{"compound": "tetragonal lithium indium sulfide", "space_group": "P-4m2, #115", "method": "HSE06", "volume [Å³/atom]": 22.7, "lab value": "LiInS2 (Pna21): volume 22.43 Å³/atom (diffraction)"}
{"compound": "rhombohedral GeHfO3", "space_group": "R3m, #160", "method": "PBEsol", "volume [Å³/atom]": 14.0}
{"compound": "Mg2HfZrN4", "space_group": "P2/m", "method": "PBEsol", "volume [Å³/atom]": 11.2}
{"compound": "monoclinic PdAgO2", "space_group": "P2/m, #10", "method": "optPBE-vdW", "volume [Å³/atom]": 13.8}
{"compound": "rutile VO2", "space_group": "P42/mnm", "method": "PBEsol", "volume [Å³/atom]": 9.6, "lab value": "volume 9.77 Å³/atom (diffraction)"}
{"compound": "BaMgSe2", "space_group": "P63/mmc", "method": "SG4", "volume [Å³/atom]": 26.5}
{"compound": "Hf2Ta2CN3", "space_group": "Pmmm", "method": "AM05", "volume [Å³/atom]": 11.0}
{"compound": "orthorhombic K2AgI2Br", "space_group": "Immm, #71", "method": "r2SCAN", "volume [Å³/atom]": 36.7}
{"compound": "cubic Rb2NaAsCl6", "space_group": "Fm-3m, #225", "method": "r2SCAN", "volume [Å³/atom]": 27.8}
{"compound": "tetragonal Y2CuIr", "space_group": "P4/mmm, #123", "method": "PBEsol", "volume [Å³/atom]": 19.6}
{"compound": "tetragonal Zn2ZrTi", "space_group": "P4mm, #99", "method": "PET-OMAD-S (machine-learned potential)", "volume [Å³/atom]": 16.6}
{"compound": "LaYGaGe", "space_group": "C2", "method": "HSE06", "volume [Å³/atom]": 25.5}
{"compound": "monoclinic Ca4H6BrCl", "space_group": "C2/m, #12", "method": "r2SCAN", "volume [Å³/atom]": 14.5}
{"compound": "orthorhombic bismuth metasilicate", "space_group": "Cmc21, #36", "method": "PET-OMAD-S+D3(BJ) (machine-learned potential)", "volume [Å³/atom]": 13.4}
{"compound": "orthorhombic potassium calcium bromide", "space_group": "Cmcm, #63", "system": "biaxially strained by -2.25% in the (001) plane", "method": "r2SCAN", "volume [Å³/atom]": 31.4}
{"compound": "trigonal Zn3SSe2", "space_group": "P3m1, #156", "method": "r2SCAN", "volume [Å³/atom]": 21.7}